Crystal  Space group  Case  experiment  Method  Computed band gap E_g [eV]
Rb2CsNbO4  I-42m  -  -  AM05  3.7
HfSe3  P2_1/m  ε_[010] = +0.75%, uniaxial  unstrained HfSe3 (P21/m): band gap 1.02 eV  HSE06+D3  1.1
Cd3S2Se  P6_3mc  at a pressure of 2 GPa  -  GW (G0W0@r²SCAN)  1.9
1T-SnSe2  -  +1.5% (10-10) biaxial strain  SnSe2 (P-3m1): band gap 1.03 eV (n-type)  r²SCAN+D3(BJ)  0.9
IrRu8  I4/mmm  -  -  PBEsol  0.0
PdSe2F2  P-1  -  -  HSE06  1.0
BiInTe3  R3m  on the lattice of BiAsTe3  -  TASK  0.3
Ca4Mg4Si3Ge  I4mm  +1.5% biaxial strain in the (001) plane  -  HSE06  0.5
SbInPAs  R3m  at a pressure of 1 GPa  -  OFR2  0.0
TiMoSi6C8  R3m  at a pressure of 10 GPa  -  GFN1-xTB (tight binding)  0.0
Mo3Se2S2Te2  Cm  -  -  HSE06  1.2
SrCo2O3  Cmmm  applied [001]–[010] shear of +3.38%  -  HSE03  0.0
HfOSe  P4/nmm  -0.75% biaxial strain in the (110) plane  -  HSE06  1.6
Ru4Si3Ge  R3  -2.4% uniaxial strain along [1-100]  -  HSE06  0.6
NiCuPt  Imma  at a pressure of 4.5 GPa  -  HSE06  0.0
MoO2  Pa-3  on the lattice of RuO2  -  PBEsol+DMFT  0.0